Crystal  Space group  System  Functional  Remark  Result  measured
NaLaHfSnO6  I-4  +0.8% uniaxial strain along [110]  PBEsol  -  calculated min. direct gap 3.971 eV  -
K2 La1 Nd1 O4  I4̄m2  -  PBEsol  doubtful  direction-averaged hole mass mh (harmonic mean) 5.521 m_e  -
N3 Nb1 Ta2  Pmc2₁  -  PET-OMat-S (machine-learned potential)  -  softest optical mode frequency at q = 0 (negative if unstable) 107.5 cm^-1  -
ordered Ga₀.₂₅Al₀.₇₅Se  I4̄2m  -  PBEsol  -  E_f -0.37 eV per atom  -
Sr3As4  Fdd2  -  r2SCAN  -  crystal density 4.630 g/cm3; mean nearest-neighbour (NN) spacing 2.772 Å; lattice parameter along the a axis 14.94 Å; b lattice parameter 17.96 Å; c lattice constant 6.013 Å; average distance from the As site to the atoms in its nearest-neighbour shell 2.503 Å  a = 14.84, b = 17.89, c = 5.97 Å (diffraction, on the paper's own axes)
In2PAs  F-43m  -  PBEsol  -  cell volume per atom 26.8 Å^3/atom  -
Ag2 Au1 Cd1  P3m1  -  PBE  -  crystal density 11.67 g/cm3; mean nearest-neighbour (NN) spacing 2.932 Å; lattice parameter along the a axis 3.002 Å; c lattice constant 9.570 Å; average nearest-neighbor distance at the 12-coordinate Cd site 2.998 Å  -
HfZrCN  R3m  +1% biaxial strain in the (0001) plane  PW91  -  electronic density of states near the Fermi level (within about 0.2 eV) 0.246 states/eV per atom; ⟨vF⟩ 8.322 10⁵ m/s  -
C1 Se1 Sn1 Zn1  I2₁2₁2₁  under uniaxial strain of +0.75% in the [010] direction  PBE  -  cell volume per atom 19.9 Å^3/atom  -
Ca1 H1 Mg1 N1  I4̄m2  -  PBE+rVV10L  -  CBM effective mass 0.42 m_e  -
FeV4TaO12  Cmmm  -  r2SCAN  not the ground state  magnetic moment 0.41 μ_B/atom  -
Ge2 Ta1 Zr1  Pmm2  under uniaxial strain of -2.4% in the [010] direction  PET-OMAD-S (machine-learned potential)  doubtful: it relaxed to a cell whose proportions differ from the given one's by over 8%  cell volume per atom 17.6 Å^3/atom  -
Ge1 Hf2 O6  Immm  -  PBEsol  -  E_f -2.74 eV per atom  -
ordered InSe₀.₇₅S₀.₂₅  P3m1  -  PBE+D3(BJ)  -  bulk modulus B 29 GPa  -
Ga1 O6 Sr2 Ta1  I4/m  -0.5% (001) biaxial strain  PBE  -  E(ε) − E(0) 0.558 meV atom⁻¹; average in-plane stress (σxx + σyy)/2 (tensile > 0) -1.221 GPa  -
AgCuCl2  R-3m  at 8 GPa  PBE  -  calculated VBM–CBM gap 0.19 eV  -